DFT results

VO2F (C2/c), (10-1) surface
functional: r2SCAN+U+rVV10
remark: may be polar
specific surface energy: 1.42 J/m2

TaW (Cmmm, No. 65), (010) slab
functional: r²SCAN
specific surface energy: 2.95 J/m2

Ti4Al2ON (P-3m1)
functional: r²SCAN
net magnetic moment μ: 0.00 μ_B/atom

Ga5O6(BO3) (Cmc21, No. 36), (010) slab
functional: the study of adsorption in HSE06 (starting from r2SCAN's structures)
remark: at this coverage
DFT-HSE06 adsorption energy of atomic hydrogen: 0.54 eV

Zr5TlB8Bi (P3m1, No. 156)
functional: r2SCAN+rVV10
density ρ: 7.88 g/cm^3
density of states at the Fermi level: 0.134 per eV per atom

Ca7PtGe16O40 (Pm, No. 6)
functional: r2SCANh
atomic volume: 10.8 Å³/atom

Mg7PtMo16O56 (P1, No. 1), (001) slab
functional: r²SCAN
specific surface energy: 0.16 J/m2

strontium nitride chloride (R-3m, No. 166)
functional: r²SCAN
net magnetic moment μ: 0.00 μ_B/atom

B2 CoGa (Pm-3m, No. 221), (110) slab, slab: large
functional: RPBE
RPBE adsorption energy of H: -0.29 eV
RPBE adsorption energy of S: -1.24 eV
hydrogen adsorption energy minus sulfur adsorption energy calculated with the RPBE functional: 0.95 eV

Ti15TeO32 (Cm, No. 8)
functional: r²SCAN
density ρ: 4.41 g/cm^3
formation energy with respect to competing phases: 38 meV/atom
crystal binding energy relative to isolated atoms: 6.55 eV/atom

Rb2GdScO4 (P-31m, No. 162), gap: HSE06, wavelength: 589, thickness: 500
functional: r2SCAN+rVV10 with independent particles and HSE06's gap, at long wavelengths
zero-frequency IPA refractive index n(0): 1.88
zero-frequency birefringence at the independent-particle level: 0.070

LuHf2Os6 (R-3m, No. 166)
functional: r²SCAN
formation energy per atom: -0.39 eV/atom

CaAl2O4 (P21/m), interstitial Na
functional: r2SCAN, against HSE06's band edges
donor energy level below the bottom of the conduction band: 0.67 eV
deepest defect energy level (above the VBM or below the CBM, whichever is closer): 0.67 eV

Sc2TiO5 (Cmcm)
functional: r2SCAN+rVV10
modulus of rigidity: 69 GPa
Young modulus: 184 GPa

Mg3ZnO4 (P4/mmm)
functional: r²SCAN
calculated bandgap: 3.37 eV

potassium dimolybdate (P-1, No. 2)
functional: GGA-PBEsol
atomic volume: 15.8 Å³/atom
observed: volume = 15.79 Å³/atom (diffraction)

Sc2Re3Os (P63/mmc, No. 194), (10-12) slab
functional: r²SCAN
WF: 3.92 eV

Zr6Zn7Al13 (Cmmm)
functional: r²SCAN
atomic volume: 16.7 Å³/atom

Zn26SnTe27 (F-43m, No. 216), (331) slab
functional: r2SCAN+rVV10
remark: may be polar
specific surface energy: 0.48 J/m2

RbBiS2 (R-3m)
functional: HSE
calculated bandgap: 2.05 eV
observed: band gap = 1.36 eV (300 K, thermal gap)

MoOsC (Pnnm, No. 58)
functional: r²SCAN
density ρ: 14.18 g/cm^3
formation energy with respect to competing phases: 117 meV/atom
crystal binding energy relative to isolated atoms: 7.11 eV/atom
density of states at the Fermi level: 0.30 per eV per atom

Th2CuGa2Si3 (P3m1, No. 156)
functional: r²SCAN
density ρ: 7.59 g/cm^3
formation energy with respect to competing phases: 124 meV/atom
crystal binding energy relative to isolated atoms: 4.90 eV/atom
density of states at the Fermi level: 0.35 per eV per atom

ZnGaIO6 (P42nm, No. 102)
functional: r2SCAN+rVV10
atomic volume: 10.5 Å³/atom

Zr2AgH3 (P-3m1)
functional: r²SCAN
atomic volume: 12.1 Å³/atom

Heusler ScPd2Sn (Fm-3m, No. 225)
functional: r²SCAN
modulus of rigidity: 38 GPa
Young modulus: 103 GPa

HfPt8 (I4/mmm, No. 139)
functional: r²SCAN
modulus of rigidity: 87 GPa
Young modulus: 234 GPa

Na3As (P63/m)
functional: HSE
atomic volume: 30.4 Å³/atom
observed: Na3As (P63/mmc): volume = 25.17 Å³/atom (diffraction)

La2CePN5 (P4/ncc, No. 130)
functional: r²SCAN
calculated minimum direct band gap: 0.94 eV

Cs2Sr2S3 (R-3m)
functional: optB86b-vdW
net magnetic moment μ: 0.00 μ_B/atom

Ge5TeSe4 (C2/m)
functional: r²SCAN
density ρ: 5.78 g/cm^3
formation energy with respect to competing phases: 104 meV/atom
crystal binding energy relative to isolated atoms: 3.28 eV/atom

AgTaS2 (P63mc, No. 186)
functional: r2SCAN+rVV10
incompressibility: 111 GPa

sanbornite (barium disilicate), H interstitial defect
functional: derived from HSE06, and from the study of a defect (r2SCAN, against HSE06's band edges)
energy of formation of singly positively charged hydrogen with the Fermi energy at the hydrogen donor level: 2.15 eV